## CaPdAgPb₂ in No. 119
DFT-PBEsol results
average volume per atom: 25.1 Å3/atom

## Mo in No. 225
GW (G0W0 from PBEsol) results
theoretical band gap E_g: 0.00 eV
measured: Mo (Im-3m): band gap = 0 eV (a metal, no gap)

## HfPt2 in I4/mmm
DFT (LDA) results
remark: doubtful: it includes the strain energy of another functional's geometry
formation energy from the elements: -1.03 eV atom⁻¹

## ordered AlP₀.₈₇₅As₀.₁₂₅ in No. 42
evGW0@r2SCAN results
theoretical band gap E_g: 2.38 eV

## Y2C3 in I-43d, +0.8% uniaxial strain along [001]
DFT-r2SCAN results
density: 5.047 g/cm3
mean NN distance: 1.801 Å
shortest bond length from C to its first coordination sphere: 1.331 Å
longest center-to-vertex distance in the C coordination polyhedron: 1.335 Å
mean ε_trans: -0.150 %
measured: Y2C3 (Pu2C3 type, I-43d): density = 5.09 g/cm³ (X-ray density; prepared at 70 kbar, 1300 C, X-ray diffraction)

## Li₂HgGeS₂Se₂ in No. 42, (001) in-plane biaxial strain of -2%
SCAN+rVV10 results
electron effective mass: 0.19 m0

## BaZn₂Bi₂ in No. 139, +0.5% [110] uniaxial strain
DFT-r2SCAN results
electronic DOS in a window of about ±0.2 eV centered on the Fermi energy: 0.237 states/eV per atom

## Cu₂GeSe₃ in No. 9
DFT-HSE06 results
theoretical band gap E_g: 0.43 eV
measured: band gap = 0.81 eV (300 K, optical absorption edge)